Calculated properties

Q: What does GGA-PBE give for LuAg2In [Fm-3m]?
A: The ρ is 10.06 g/cm^3, the average distance from each atom to its closest neighbor is 3.004 Å, the lattice parameter along the a axis is 6.937 Å and the average distance from the Ag site to its 8 nearest neighbors is 3.004 Å.

Task: estimate the rev-vdW-DF2 result for Pb$_4$SSe$_2$Te [Pm, No. 6].
Answer: electron band mass 0.33 mₑ

Q: What does HSEsol give for N$_2$OSiTi [Cc, No. 9]?
A: The calculated lowest direct bandgap is 3.772 eV.

Q: What does vdW-DF-C09 give for N$_2$NbTa [P-6m2, No. 187] (under 3 GPa pressure)?
A: The DOS(E$_F$) is 0.184 states/eV per atom and the average Fermi velocity is 4.612 10⁵ m/s.

Task: estimate the rigid-ion Morse (force field) result for Ba$_2$O$_9$SrTi$_3$ [Pm, No. 6] (-1.6% (001) biaxial strain) (remark: doubtful).
Answer: elastic strain energy 4.712 meV atom⁻¹ and average in-plane stress (tensile positive) -3.873 GPa

Q: What does B3PW91 give for GeSi$_6$Sn [P-42m, No. 111]?
A: The calculated lowest direct bandgap is 1.174 eV.

Q: What does GGA-PBEsol give for rock salt SeY [Fm-3m, No. 225]?
A: The average DOS within approximately ±0.2 eV of the Fermi level is 0.492 states/eV per atom and the average Fermi velocity is 8.498 10⁵ m/s.

Q: What does GGA-PBE give for Ni [Fm-3m, No. 225]?
A: The V/N is 10.9 Å³ per atom.
In the lab, it shows a volume of 10.94 Å³/atom (293 K, diffraction).